1. orthorhombic LaPdAl4(0 0 1) slab (Cmcm), terminated by a half-occupied layer of Al, with Al and LaPdAl beneath: DFT (r2SCAN) workfunction 4.02 eV
2. trigonal Na14Mg2Te9 (P-3), V_Te, site 1a at 0 0 0: r²SCAN+rVV10 with HSE06 band edges (remark: further charges may be stable) number of unpaired spins in charge state +2 0.00, number of unpaired spins in charge state +1 1, number of unpaired spins in charge state 0 0.00
3. tetragonal Y5Al3C4(1 1 0) slab (P4/mbm), terminated by a half-occupied layer of Al, with Al beneath: DFT (r2SCAN) mean in-plane tensile surface stress 1.8 N/m
4. ScVO2(SeO3)2 (P21/c), Sc on V's site: r²SCAN with HSE06 band edges (remark: further charges may be stable) number of unpaired spins in charge state 0 0.00, number of unpaired spins in charge state -2 0.00, number of unpaired spins in charge state -3 1
5. cubic AgCr2Te4 (Fd-3m), V_Te^0, Te-rich: r²SCAN+rVV10 defect formation energy (no ionic relaxation) 2.34 eV, ΔM_tot 0.7 Bohr magnetons
6. rhombohedral Ba3Mn2O8 (R-3m): r²SCAN+U V/N 15.6 Å³ per atom [experiment: volume = 15.53 Å³/atom (295 K, diffraction)]
7. tetragonal BaMg4Sn2(1 0 0) slab (P4_2/mnm), Sn-terminated, with Mg beneath: DFT (r2SCAN) mean in-plane tensile surface stress -0.1 N/m
8. C12H24INaO6 (R-3), (01-12) surface, ending in 2 H (out of H3C) over H (out of H2C2O), C, C (out of HC), H and NaO2I, from the bulk band edges: hybrid DFT (HSE06) CBM depth below vacuum -0.45 eV